Simulation summary

FrPbCO$_3$F (P$\bar{6}$m2) by GGA-PBEsol (remark: without LO-TO splitting) → ω$_{max}$(Γ) 1409 cm⁻¹
Au$_3$Cu$_2$ (Immm) by SevenNet-0 (machine-learned potential) (remark: doubtful: it relaxed to a cell whose proportions differ from the given one's by over 8%; without LO-TO splitting) → ω$_{max}$(Γ) 162 cm⁻¹
V$_8$Cr (I4/mmm) by SevenNet-l3i5 (machine-learned potential) (remark: without LO-TO splitting) → ω$_{max}$(Γ) 225 cm⁻¹
ZrW$_2$O$_8$ (zirconium tungstate) (P$\bar{3}$m1) by r2SCAN+D3(BJ) (remark: without LO-TO splitting) → ω$_{max}$(Γ) 1052 cm⁻¹; vs measured: ZrW2O8 (P213): highest zone-centre phonon 1030 cm⁻¹ (powder, 298 K, Raman)
Sc2W2C3 (C2/m) by PET-OMAD-S (machine-learned potential) (remark: without LO-TO splitting) → ω$_{max}$(Γ) 728 cm⁻¹
MgRhSb (F-43m) by PET-OMat-S (machine-learned potential) (remark: without LO-TO splitting) → ω$_{max}$(Γ) 239 cm⁻¹
CaCdPH (P63mc) by GGA-PBEsol (remark: without LO-TO splitting) → ω$_{max}$(Γ) 1333 cm⁻¹
Ta$_3$MnRu$_2$ (P4/mmm) by GGA-PBEsol (remark: without LO-TO splitting) → ω$_{max}$(Γ) 257 cm⁻¹
Zn5STe4 (Imm2) by GGA-PBEsol (remark: without LO-TO splitting) → ω$_{max}$(Γ) 297 cm⁻¹
La2ZnPtO6 (P21/c) by GGA-PBEsol (remark: without LO-TO splitting) → ω$_{max}$(Γ) 625 cm⁻¹
Zr$_2$Ti$_2$VN$_5$ (I4mm) by GGA-PBEsol (remark: without LO-TO splitting) → ω$_{max}$(Γ) 651 cm⁻¹
Mn$_5$Co (Cmmm) by GGA-PBEsol (remark: doubtful; without LO-TO splitting) → ω$_{max}$(Γ) 292 cm⁻¹
MoCoGe (Pnma) by SevenNet-l3i5 (machine-learned potential) (remark: without LO-TO splitting) → ω$_{max}$(Γ) 294 cm⁻¹
CaMgCu (Pbcm) by MACE-MPA-0 (machine-learned potential) (remark: without LO-TO splitting) → ω$_{max}$(Γ) 265 cm⁻¹
MgGeF$_4$ (P1) by rVV10 (remark: without LO-TO splitting) → ω$_{max}$(Γ) 524 cm⁻¹
KTlCu$_2$Cl$_4$ (I222) by GGA-PBEsol (remark: without LO-TO splitting) → ω$_{max}$(Γ) 388 cm⁻¹